Computed values

LaNi2TaO6 (R3) | HSE06 | calculated minimum direct band gap: 4.801 eV | Voigt–Reuss–Hill shear modulus: 62.03 GPa | polycrystalline Young's modulus (Hill): 162.7 GPa | c11: 253.4 GPa | c12: 127.5 GPa | c13: 90.68 GPa
monoclinic ordered In0.25Al0.75As0.125P0.125Sb0.75 (Cm), -4.5% equibiaxial strain in (001), other strain components zero | HSE06 | calculated minimum direct band gap: 0.663 eV | mean in-plane stress (negative in compression): -7.599 GPa
2H-YCuO2 (P63/mmc), -2.4% biaxial strain in the (10-10) plane | LAK | calculated minimum direct band gap: 3.023 eV
monoclinic ordered MgGe0.5Si0.5O3 (Cc) | PBE0@PBE | calculated minimum direct band gap: 6.258 eV
wurtzite GaP (P63mc) | HSE06 | calculated minimum direct band gap: 2.175 eV | hole conductivity effective mass (directional harmonic mean): 0.285 m0 [expt.: GaP (wurtzite, P63mc): band gap = 2.13 eV (nanostructure, 4 K); GaP (zincblende, F-43m): hole mass = 0.5 m_e (300 K)]
BaSnF6 (Fm-3m), -0.8% biaxial strain in the (111) plane | r2SCAN+rVV10 | calculated minimum direct band gap: 6.716 eV
tetragonal ordered Cd0.5Zn0.5Te (P-4m2), +3% strain applied along the [110] axis | HSEsol | calculated minimum direct band gap: 1.496 eV | median optical transition energy: 4.891 eV
orthorhombic In2Te3 (Fmm2) | HSE06+D3(BJ) | calculated minimum direct band gap: 0.814 eV [expt.: In2Te3 (F-43m): smallest direct gap = 1.14 eV (298 K)]
CaInAlSe4 (I-4), -2% biaxial strain in the (100) plane | OFR2 | calculated minimum direct band gap: 2.614 eV
C16H4Br4N4 (P-1), +1.2% biaxial strain in the (100) plane | HSEsol | calculated minimum direct band gap: 2.326 eV | hole conductivity effective mass (directional harmonic mean): 1.244 m0
Au2AsPS8 (P-4) | MN12-SX | calculated minimum direct band gap: 1.721 eV
monoclinic ZnCa2NSb (P21/m), (100) plane strained biaxially by -1% | r2SCAN | calculated minimum direct band gap: 1.028 eV
rhombohedral Al7Sb5As2 (R3m) | WC | calculated minimum direct band gap: 0.526 eV
monoclinic ordered GeSe0.25Te0.75 (Cm), [010]–[001] shear strain: +3.6% | HSE06 | calculated minimum direct band gap: 0.657 eV | strain-induced change in total energy: 5.556 meV per atom | shear stress τ: 1.812 GPa
orthorhombic Ag2BaSiSe2Te2 (Fmm2) | WC | calculated minimum direct band gap: 0.619 eV
monoclinic H3PO4 (Cm) | HSE06+D3 (remark: doubtful: it relaxed to a cell whose proportions differ from the given one's by over 8%) | calculated minimum direct band gap: 8.211 eV | hole conductivity effective mass (directional harmonic mean): 4.386 m0
CdZn5S5Se (P3m1) | M06-HF | calculated minimum direct band gap: 7.599 eV
triclinic C7H7IN2O (P-1) | HSE06+D3(BJ) | calculated minimum direct band gap: 2.937 eV
monoclinic ordered Ba0.25Ca0.75GeO3 (Pm) | B1WC | calculated minimum direct band gap: 2.870 eV
triclinic Nb2GaScO8 (P-1), (010) plane strained biaxially by +4.5% | r2SCAN0 | calculated minimum direct band gap: 5.437 eV
monoclinic C4H4N6Te5 (P21/c) | HSE06+D3 | calculated minimum direct band gap: 1.279 eV | hole conductivity effective mass (directional harmonic mean): 2.473 m0
CaS2O5 (C2/c), on the lattice of CaSe2O5 | HSE06 | calculated minimum direct band gap: 5.250 eV
PbCdSeTe (P-4m2), on the lattice of HgCdSeTe | HLE17 | calculated minimum direct band gap: 1.474 eV
monoclinic BaTeCl (C2/m) | HSE06 | calculated minimum direct band gap: 2.523 eV | hole conductivity effective mass (directional harmonic mean): 1.125 m0
monoclinic Zr2BiNaO6 (C2/m) | PBEsol | calculated minimum direct band gap: 3.289 eV
Rb2LaSbTe3S (Pm) | HSE06 | calculated minimum direct band gap: 2.192 eV
ScZn3AlO6 (R3m) | rVV10 | calculated minimum direct band gap: 1.966 eV
alpha-nitrogen (N), initial structure: P213 | DSH | calculated minimum direct band gap: 15.09 eV [expt.: N2 (Pa-3): optical gap = 8.5 eV (film, 6 K, VUV absorption)]
triclinic ordered CuIn0.5Al0.5S0.5Se1.5 (P1) | PBEsol | calculated minimum direct band gap: 0.390 eV
Cd2MgZn3S6 (Pm) | HSE06 | calculated minimum direct band gap: 2.800 eV
chalcopyrite AgGaS2 (I-42d) | HSEsol | calculated minimum direct band gap: 2.133 eV [expt.: band gap = 2.73 eV]
monoclinic TiSi2O6 (C2) | TPSS | calculated minimum direct band gap: 4.635 eV